Simulation summary

* CaGeH6 (R-3): WC volume 9.5 Å³/atom
* UMn2Ge2 (I4/mmm), +3.6% biaxial strain in the (001) plane: MACE-MPA-0 (machine-learned potential) volume 16.9 Å³/atom; vs observed: unstrained UMn2Ge2 (I4/mmm): volume = 17.12 Å³/atom (diffraction)
* Cu2Bi2HfO4SeS (Cmcm): MACE-MPA-0 (machine-learned potential) volume 15.0 Å³/atom
* NiSiP2 (P-4m2), +0.5% biaxial strain in the (001) plane: r2SCAN volume 16.7 Å³/atom